| formula | space group | system | theory | remark | highest phonon wavenumber at q = 0 (without LO–TO splitting) [1/cm] | measured |
|---|---|---|---|---|---|---|
| YIn₆GaN₈ | P3m1 | - | PET-OMAD-S (machine-learned potential) | without LO-TO splitting | 620 | - |
| ordered Cd₀.₇₅Zn₀.₂₅S₀.₇₅Te₀.₂₅ | Pm | ε_biax = -1% in the (010) plane | DFT (PBEsol) | without LO-TO splitting | 307 | - |
| La₂InFeO₆ | R-3 | - | CAM-B3LYP | not the ground state; without LO-TO splitting | 689 | - |
| ScTiInAl | I4/mmm | keeping the ZrScInAl lattice | PET-OMat-S (machine-learned potential) | without LO-TO splitting | 261 | - |
| Be₃MgSeTe₃ | R3m | - | r2SCAN meta-GGA | without LO-TO splitting | 532 | - |
| LuPdCuSn | F-43m | - | HSE12s | without LO-TO splitting | 141 | - |
| Na2Ba2BiSb | P-4m2 | - | r2SCAN meta-GGA | without LO-TO splitting | 146 | - |
| Ta₄AlW₅ | P4/mmm | ε_biax = -1% in the (001) plane | SevenNet-0 (machine-learned potential) | without LO-TO splitting | 315 | - |
| Cu₃N | Pm-3m | ε_biax = +2.25% in the (001) plane | HSE06 hybrid DFT | without LO-TO splitting | 702 | Cu3N (cubic anti-ReO3, Pm-3m): highest zone-centre phonon 629.1 cm⁻¹ (film, FTIR reflectivity and transmissivity) |
| Ba₄As₂HBr | R-3m | - | r2SCAN meta-GGA | without LO-TO splitting | 595 | - |
| HgSn₃Te₃Se | Amm2 | keeping the PbSn₃Te₃Se lattice | DFT (PBEsol) | without LO-TO splitting | 129 | - |
| SrCdO₂ | Pnma | - | SevenNet-0 (machine-learned potential) | without LO-TO splitting | 472 | - |
| ordered In₀.₂Al₀.₈Sb₀.₂As₀.₈ | R3m | - | DFT (PBEsol) | without LO-TO splitting | 372 | - |
| CuPN2 | I-42d | -2.4% uniaxial strain along [001] | r2SCAN meta-GGA | without LO-TO splitting | 1030 | - |
| InAl₅P₄As₂ | P3m1 | - | GFN1-xTB (tight binding) | without LO-TO splitting | 419 | - |
| D019 Ti3In | P63/mmc | - | HSE06 hybrid DFT | without LO-TO splitting | 284 | - |
| ordered ZnSn₀.₅Ge₀.₅O₃ | R3 | - | HSE06 hybrid DFT | without LO-TO splitting | 678 | - |
| CaO2 | Immm | at 10 GPa | DFT (PBEsol) | without LO-TO splitting | 946 | - |
| CaFe2As2 | P-3m1 | - | PET-OMat-S (machine-learned potential) | not the ground state; without LO-TO splitting | 277 | - |
| 3R-CuInO₂ | - | [0001]–[1-100] shear strain: +1.2% | r2SCAN meta-GGA | without LO-TO splitting | 671 | unstrained CuInO2 (3-layer polytype, R-3m): highest zone-centre phonon 678 cm⁻¹ (powder, Raman) |
| Hf₅TiS₆ | P-62m | ε_biax = +2% in the (0001) plane | r2SCAN meta-GGA | without LO-TO splitting | 351 | - |
| CdPbBr6 | R-3 | - | HSE06 hybrid DFT | without LO-TO splitting | 166 | - |
| SrAg2Te2 | I4/mmm | - | PET-OMAD-S+D3(BJ) (machine-learned potential) | without LO-TO splitting | 139 | - |
| Hf₄N | Pm-3m | uniaxially strained by -0.75% along [001] | DFT (PBEsol) | without LO-TO splitting | 528 | - |
| CaZn | Cmcm | - | r2SCAN meta-GGA | without LO-TO splitting | 185 | - |
| ordered Sn₀.₁Ge₀.₃Si₀.₆ | Imm2 | ε_biax = -1.5% in the (100) plane | PET-MAD-S 1.6 (machine-learned potential) | without LO-TO splitting | 503 | - |
| ordered SnS₁.₅Se₀.₅ | Ima2 | ε_biax = -2% in the (001) plane | r2SCAN meta-GGA | without LO-TO splitting | 321 | - |
| RhRu | Pm-3m | keeping the RhAl lattice | MACE-MPA-0 (machine-learned potential) | without LO-TO splitting | 193 | - |
| HgZn₅S₆ | C222 | - | PET-MAD-S 1.6 (machine-learned potential) | without LO-TO splitting | 323 | - |
| CaCd₂Al₂Se₆ | P1 | - | DFT (PBEsol) | without LO-TO splitting | 376 | - |
| LaCdAsO | P4/nmm | - | DFT (PBEsol) | without LO-TO splitting | 390 | - |
| Li₃YSc₂S₃Te₃ | P31m | under biaxial strain of +1.6% in the (10-10) plane, other dimensions fixed | DFT (PBEsol) | without LO-TO splitting | 355 | - |